Computed values

Nb4AlSiC2 (P-6m2), As substituting for Si, 1 in 4
functional: PBEsol
density of states within about 0.4 eV of the Fermi level: 0.369 states/eV per atom

monoclinic VTaO₄ (P2₁/c, No. 14)
functional: PBEsol
remark: without LO-TO splitting
highest zone-center phonon frequency: 824 cm-1

α-USi₂
functional: MACE-MPA-0 (machine-learned potential)
formation energy: -0.31 eV/atom
observed: formation enthalpy = -131 kJ/mol (direct-reaction calorimetry)

HgZn5Se6 (P1), neutral Zn vacancy (site 1 of 5), 24-atom cell, from the pure elements
functional: vdW-DF2
remark: doubtful: it includes the strain energy of another functional's geometry
formation energy: 2.30 eV

Heusler MnCo₂Ge, Cu dopant on a Mn site (Cu_Mn), 1 in 8
functional: SOGGA
density of states within about 0.4 eV of the Fermi level: 0.537 states/eV per atom
spin polarisation near the Fermi level: 26.44 %
net spin moment of the cell: 36.5 μB
largest spin moment on one atom: 3.027 μB

hexagonal Sc₄SnBiN₂ (P6̄m2, No. 187), O dopant on a N site (O_N), 1 in 8
functional: SevenNet-l3i5 (machine-learned potential)
substitution energy: -1.96 eV

TaW2Mo (F-43m), neutral Mo-on-W antisite (next to 4 Mo and 4 W), 32-atom cell, from the pure elements
functional: TM
remark: doubtful: it includes the strain energy of another functional's geometry
formation energy: 0.09 eV

orthorhombic MgPtSi (Pnma, No. 62), Sb dopant on a Si site (Sb_Si), 1 in 16
functional: PBEsol
density of states within about 0.4 eV of the Fermi level: 0.301 states/eV per atom

Hf₂SnSe₆, nanosheet
functional: r2SCAN
electron affinity: 5.65 eV

Sn2S3Se (C2/m), sheet, 1 layer
functional: rev-vdW-DF2
ionization energy: 6.44 eV

CaMn₂NP, slab model of the (100) surface, about 7 Å thick (on the ordered crystal's own axes), with Ni for the outermost Mn
functional: PBEsol
density of states within about 0.2 eV of the Fermi level: 0.769 states/eV per atom
spin polarisation near the Fermi level: -17.47 %
largest spin moment on one atom: 0.699 μB

D019 MoRh3 (P63/mmc)
functional: HISS
calculated band gap: 0.00 eV

tetragonal HfNi₄P₂(001) (P4₂/mnm, No. 136), 7.1 Å film
functional: r2SCAN+rVV10
density of states within about 0.2 eV of the Fermi level: 0.660 states/eV per atom

triclinic AuGaBrI₃ (P1, No. 1), nanosheet, 1 layer
functional: HSE06+D3(BJ)
calculated band gap: 3.36 eV

Ti3Nb2Al2 (R-3m), (10-11) surface, 7.6 Å film
functional: SCAN+rVV10
density of states within about 0.2 eV of the Fermi level: 1.266 states/eV per atom

TiAl5 (C2/m)
functional: r2SCAN
lattice constant a: 5.018 Å
lattice constant b: 8.487 Å
lattice constant c: 4.840 Å